crystal; space group; case; experiment; functional; remark; result
Ru8Ga; No. 139; fixed Cu8Ga cell; -; DFT-PBEsol; -; "density of states within about 0.2 eV of the Fermi level 0.689 states/eV per atom; shear modulus (Hill average) 260.6 GPa; Young's modulus (Hill average) 680.3 GPa; elastic constant C11 981.2 GPa; elastic constant C12 331.9 GPa; elastic constant C13 445.4 GPa"
L10 CoPt; P4/mmm; +1.12% shear strain between [100] and [001]; CoPt (P4/mmm): ordered moment = 1.7 μB (for Co, on a powder); DFT (LDA); -; "density of states within about 0.2 eV of the Fermi level 1.185 states/eV per atom; mean Fermi velocity 3.784 10⁵ m/s; spin polarisation near the Fermi level -50.75 %; largest spin moment on one atom 1.666 μB; energy relative to the unstrained cell 0.797 meV/atom; shear stress 1.787 GPa"
InCu2SnBi; No. 12; fixed InAu2SnBi cell; -; hybrid DFT (HSE06); -; density of states within about 0.2 eV of the Fermi level 0.346 states/eV per atom
CrB-type ScSi; Cmcm; at 4 GPa; -; MS1; -; "density of states within about 0.2 eV of the Fermi level 0.473 states/eV per atom; mean Fermi velocity 4.701 10⁵ m/s"
Sc3CoZn2; P4/mmm; -; -; vdW-DF-cx; -; "density of states within about 0.2 eV of the Fermi level 0.812 states/eV per atom; largest spin moment on one atom 0.000 μB"
RuCrP2; No. 26; -; -; DFT (r2SCAN); -; density of states within about 0.2 eV of the Fermi level 0.701 states/eV per atom
Ba2Cu4Sn3Bi; P-4m2; -; -; hybrid DFT (HSE06); doubtful; density of states within about 0.2 eV of the Fermi level 0.449 states/eV per atom
YRu2GaC; No. 63; -; -; DFT (r2SCAN); -; density of states within about 0.2 eV of the Fermi level 0.807 states/eV per atom